GGA-PBEsol predicts that Al₂NP (R3̄m) (uniaxial strain ∥ [11̄00]: +1.5%) has a mean atomic volume of 11.9 Å³ per atom. PET-OMat-S (machine-learned potential) gives α-Ga (uniaxial strain ∥ [010]: -2%) a mean atomic volume of 20.1 Å³ per atom. Experimentally, unstrained Ga (Cmce) has a volume of 19.59 Å³/atom (diffraction). SevenNet-l3i5 (machine-learned potential) predicts that CoLu₂O₆Ti (Fm3̄m) has a mean atomic volume of 11.0 Å³ per atom. PBE+U predicts that O₆PbSrV₂ (Amm2) has a mean atomic volume of 14.0 Å³ per atom. PET-MAD-S 1.6 (machine-learned potential) predicts that O₅TaV (Pm) has a mean atomic volume of 12.4 Å³ per atom. In the lab, O5TaV (Pnma) shows a volume of 16.19 Å³/atom (diffraction). GGA-PBE predicts that InN₂Sc (R3̄m) ((0001) plane strained biaxially by +2%) has a mean atomic volume of 12.6 Å³ per atom. r²SCAN predicts that B1 MgSe (uniaxial strain ∥ [110]: +1.5%) has a mean atomic volume of 20.7 Å³ per atom. GGA-PBEsol gives In2Ga3P2As3 (Imm2) (-4.5% uniaxial strain along [001]) a mean atomic volume of 23.4 Å³ per atom. PET-OMat-S (machine-learned potential) predicts that AlB2-type B₂Hf (P6/mmm) has a mean atomic volume of 10.0 Å³ per atom. When it is measured, the volume is 9.90 Å³/atom (diffraction). MACE-MPA-0+D3(BJ) (machine-learned potential) predicts that cubic Na₃S₄Sb (uniaxial strain ∥ [111]: -2%) has a mean atomic volume of 22.1 Å³ per atom. As measured, unstrained Na3S4Sb (P-421c) has a volume of 23.39 Å³/atom (diffraction). GGA-PBE gives NiPt₂Si₄Ti (Pm) a mean atomic volume of 14.8 Å³ per atom. GGA-PBE predicts that SnSi7C8 (R3m) (+1% uniaxial strain along [11-20]) has a mean atomic volume of 11.3 Å³ per atom. GGA-PBE predicts that Heusler LiNi₂Sn has a mean atomic volume of 13.6 Å³ per atom. As measured, it has a volume of 13.25 Å³/atom (diffraction). r2SCAN+rVV10 predicts that GeTi (F4̄3m) has a mean atomic volume of 24.5 Å³ per atom. PBEsol+D3 predicts that Ga₄SSeTe₂ (P3m1) has a mean atomic volume of 26.3 Å³ per atom. SevenNet-l3i5 (machine-learned potential) gives Ni₂Si (Pnma) a mean atomic volume of 11.0 Å³ per atom. Experiment gives it a volume of 10.87 Å³/atom (diffraction). PET-OMat-S (machine-learned potential) predicts that HfO₆Sr₂Ti (P4/mmm) (at 1.5 GPa) has a mean atomic volume of 13.1 Å³ per atom. PET-OMAD-S (machine-learned potential) gives C₃HfSi₂ (Cmc2₁) a mean atomic volume of 11.8 Å³ per atom. DFT-LDA gives GeSb₂SnTe₅ (R3m) a mean atomic volume of 30.4 Å³ per atom. r2SCAN+rVV10 gives Al₃AsSb₂ (P3m1) a mean atomic volume of 27.1 Å³ per atom. vdW-DF-C09 gives Ni4B3 (C2/c) (+2% biaxial strain in the (100) plane) a mean atomic volume of 8.6 Å³ per atom. In experiments on unstrained Ni4B3 (C2/c), the volume is 8.52 Å³/atom (diffraction). GGA-PBE predicts that Cl₆SiZn (P3) has a mean atomic volume of 23.9 Å³ per atom. GGA-PBE gives WVN2 (Pmma) a mean atomic volume of 9.5 Å³ per atom. GGA-PBE predicts that Ge₄Ni₃Pt (Pm) ((100) plane strained biaxially by -0.5%) has a mean atomic volume of 14.5 Å³ per atom. GGA-PBE predicts that AuZr2 (I4/mmm) has a mean atomic volume of 21.3 Å³ per atom. Experimentally, it has a volume of 20.52 Å³/atom (diffraction). SevenNet-0 (machine-learned potential) predicts that cubic Laves phase Co₂Hf has a mean atomic volume of 13.6 Å³ per atom. As measured, it has a volume of 13.68 Å³/atom (diffraction). rev-vdW-DF2 predicts that C₄GePb₂Si₃ (P3m1) has a mean atomic volume of 15.1 Å³ per atom. r²SCAN predicts that AlAs₄B₄N (R3m) has a mean atomic volume of 13.2 Å³ per atom. SevenNet-0 (machine-learned potential) predicts that HgS₄Zn₃ (P3m1) has a mean atomic volume of 21.8 Å³ per atom. GGA-PBE gives Co₇Ge₆Zr₄ (Im3̄m) ((111) plane strained biaxially by +1.2%) a mean atomic volume of 14.6 Å³ per atom. SevenNet-l3i5 (machine-learned potential) gives HfMgO₁₂Sc₆ (C2) ((001) plane strained biaxially by -1.5%) a mean atomic volume of 14.1 Å³ per atom. GGA-PBE gives Ag (Im-3m) a mean atomic volume of 18.0 Å³ per atom. As measured, Ag (Fm-3m) has a volume of 16.87 Å³/atom (diffraction).